At the LAK level, NbIr2Ga (space group I4/mmm) shows an electronic density of states near the Fermi level (within about 0.2 eV) of 0.205 states/eV per atom and a mean Fermi speed of 4.748 10⁵ m/s.

At the rVV10 level, HfNb2S6 (space group P-31m, trigonal) shows an electronic density of states near the Fermi level (within about 0.2 eV) of 0.589 states/eV per atom.

At the DFT-LDA level, CaPt3B2 (space group P6/mmm, hexagonal) shows an electronic density of states near the Fermi level (within about 0.2 eV) of 0.273 states/eV per atom.

According to DFT (PBEsol), Zn4SSeTe2 (space group Cm) has a min. optical phonon freq. at Γ (imag. as negative) of 46.72 cm-1.

When Ru2Ge3 (P-4c2) is measured, the band gap is 0.34 eV (tetragonal high-temperature phase, high-temperature phase, gap derived from resistivity, resistivity vs temperature). According to DFT (PBEsol), Ru2Ge3 (space group P-4c2) has a calculated lowest direct band-gap energy E_dir of 0.334 eV.

At the MS1 level, ScAl5N6 (space group P-4m2, tetragonal) shows a ΔH_f of -1.5 eV atom⁻¹.

At the HSE06 hybrid DFT level, Heusler ScCu2In shows a min. optical phonon freq. at Γ (imag. as negative) of 119.0 cm-1.

According to DFT (PBEsol), Ca3AsFBr2 (space group P4/mmm, tetragonal) has a volume per atom of 27 Å3/atom.

At the PET-OMAD-S (machine-learned potential) level, Ba2N2Cl (space group C2/c) shows a volume per atom of 23 Å3/atom.

According to HSE06 hybrid DFT, Sc2TaPt3 (space group Immm, orthorhombic) has a volume per atom of 18 Å3/atom.

Experiment gives Bi3S3O2 (I4/mmm) a = 3.967, c = 41.285 Å (diffraction). At the r2SCAN+D3(BJ) level, Bi3S3O2 (space group I4/mmm, tetragonal) shows a lattice parameter along the a axis of 3.933 Å, a c-axis lattice parameter of 42.43 Å, a density of 7.642 g/cm3 and an average nearest-neighbor distance of 2.401 Å.

According to PBEsol+DMFT, Ti2Ge3C5 (space group R3m, rhombohedral) (lattice fixed to that of Ti2Si3C5) has a calculated energy gap of 0.8 eV.

At the r2SCAN meta-GGA level, Cd2SeTe (space group I-42d) shows a ΔH_f of -0.7 eV atom⁻¹.

According to DFT (PBEsol), ScAlN2 (space group R-3m, rhombohedral) (pressure: 16 GPa) has a calculated lowest direct band-gap energy E_dir of 2.455 eV.

According to DFT (PBEsol), Sn2Cd3SSe4 (space group Imm2, orthorhombic) (remark: doubtful) has a c-axis lattice parameter of 5.523 Å.

At the WC level, BeZnTe2 (space group P-4m2, tetragonal) (uniaxial [001] strain of +0.75%) shows a calculated lowest direct band-gap energy E_dir of 1.983 eV.